DFT results

CHGNet 0.3.0 (machine-learned potential) run on potassium nitrate-III finished: volume per atom = 16.6 Å³/atom; vs observed: volume 15.92 Å³/atom (diffraction)